First-principles data

crystal	symmetry	system	theory	remark	result	expt.
CuK2Sb	Cmcm	-	DFT-HSE06	-	shear modulus (Hill average) 8.92 GPa; Young's modulus (Hill average) 23.03 GPa; Poisson's ratio (Hill average) 0.290; longitudinal speed of sound in a polycrystal 3.021 km/s; transverse speed of sound in a polycrystal 1.641 km/s; elastic Debye temperature 169.9 K	-
Al5Ag4(100)	P-1	12.1 Å thick layer	EAM (force field)	-	surface energy 1.15 J/m2	-
IrV6Ge	Pm-3	Al_Ge, 1-in-4 replacement	DFT-r2SCAN	-	substitution energy 0.47 eV	-
Al3GaIn3As7	Imm2	neutral Va_As (site 5 of 7), 28-atom cell, chemical potentials of the pure elements	DFT-HSE06	doubtful: it includes the strain energy of another functional's geometry	defect formation energy 3.24 eV	-
Fe8Si7Ge	R3	-	DFT-PBEsol	-	volume 10.8 Å³/atom	-
TaFeGe	P63mc	Mo substituting for Ta, 1 in 12	DFT-PBEsol	-	substitution energy 0.63 eV	-
Nb2LaO6(110)	C2/m	7.3 Å thick layer	DFT-HSE06	-	ionization energy 4.38 eV	-
OsBa2H6(111)	Fm-3m	13.8 Å thick layer	DFT-r2SCAN	-	surface energy 0.44 J/m2	-
metacinnabar (mercury(II) sulfide)	-	Zn_Hg, 3.7% Zn doping	r2SCAN0	doubtful: differences from other cells or methods may come from unequal k-meshes, smearings or other settings	calculated widest gap near the Fermi level 1.420 eV; calculated gap between filled and empty levels 1.420 eV	HgS (F-43m): optical gap = 0.54 eV (film, absorption edge from transmission and reflection)
BiMoTi4	C2/m	Sb_Bi, 1-in-6 replacement	DFT-PBEsol	-	density of states within about 0.4 eV of the Fermi level 0.889 states/eV per atom	-
Pb4O2SBr2	C2/m	isolated sheet, 2-layer stack	vdW-DF-cx	-	mean electron mass 0.28 m_e	-
InNbZr2(110)	P4/mmm	12.4 Å thick layer	r2SCAN+D3(BJ)	-	density of states within about 0.2 eV of the Fermi level 1.095 states/eV per atom	-
MnKCsCl4Br2	I-4m2	-	DFT-r2SCAN	-	net moment 0.33 μB/atom	-
ZnLaSi(100)	I-4m2	4.2 Å thick layer	DFT (LDA)	-	ionization energy 3.00 eV	-
ZrPd7As2	I4/mmm	(100) surface, 8.1 Å film	vdW-DF2	-	density of states within about 0.2 eV of the Fermi level 0.486 states/eV per atom	-
LaTi3O7	P21/m	S substituting for O (site 5 of 7), 1 in 28	DFT-r2SCAN	-	lattice constant a 6.469 Å; lattice constant b 3.933 Å; lattice constant c 10.51 Å; mean distance from the doped site to its 3 nearest neighbours 2.372 Å; change in volume per atom 2.008 %	-
GaRhZr4(100)	I422	9.9 Å thick layer	DFT (LDA)	-	work function 3.13 eV	-
InAl2GaP2Sb2	P1	-	MS2	-	hole mass (harmonic mean over directions) 0.229 m_e	-
FeVTa2	Fm-3m	-	PBEsol+DMFT	-	largest lasting moment of a d shell in the paramagnet 0.372 μB; largest instantaneous moment of a d shell 1.830 μB; mass enhancement of the quasiparticles 1.322	-
Mo3Ti	P2_1/m	-	PET-MAD-S 1.6 (machine-learned potential)	-	energy of formation -0.16 eV/atom	-
Al2GaP3(110)	C222_1	5.2 Å thick layer	HISS	-	electron affinity 3.86 eV	-
Nb2ZrSi2C5	P3m1	N_C (next to 3 Nb and 1 Si), 1-in-20 replacement	DFT-HSE06	-	density of states within about 0.4 eV of the Fermi level 0.231 states/eV per atom	-
Ba2RuO2Se2	C2/m	As substituting for Se, 25% As	DFT-HSE06	doubtful: the cells may differ in a second way, such as a distortion that only some of them made, so their differences needn't come from the stated change	calculated widest gap near the Fermi level 0.778 eV; calculated gap between filled and empty levels 0.778 eV	-
FeCo4Al3	P4/mmm	(110) surface, 4.0 Å film	DFT-HSE06	-	density of states within about 0.2 eV of the Fermi level 0.275 states/eV per atom; spin polarisation near the Fermi level 15.03 %; largest spin moment on one atom 3.286 μB	-
In4Ga3AlSe8	P-42m	neutral Al-on-In antisite, 32-atom cell, from the pure elements	DFT (LDA)	doubtful: it includes the strain energy of another functional's geometry	defect formation energy 0.54 eV	-
In2Hf	P4/mmm	Hg_In, 1-in-16 replacement	r2SCAN+D3(BJ)-ATM+SOC	doubtful: it includes the strain energy of another functional's geometry	substitution energy 0.26 eV	-
Mg5ZnGa2	P63/mmc	Li substituting for Zn, 1 in 6	DFT-HSE06	-	density of states within about 0.4 eV of the Fermi level 0.247 states/eV per atom	-
Cd9Se3Te5S	P3	two widely spaced dopants	DFT-r2SCAN	-	interaction energy of the pair (negative for attraction) -0.032 eV	-
Pt5Co	-	film, in (110) orientation,, ≈8-Å-thick layer, film plane {100} in the underlying cubic frame, outermost Co exchanged for Ir	DFT-PBEsol	-	net moment 0.28 μB/atom	-
Cu2USr2S5	C2/m	-	DFT-HSE06	-	largest spin moment on one atom 2.051 μB	-
Sn2SrAs2(11-20)	R-3m	6.3 Å thick layer	DFT-HSE06	-	electron affinity 2.98 eV	-
Pd3Hf5(110)	P4/mmm	6.9 Å thick layer	DFT-PBEsol	-	work function 3.89 eV	-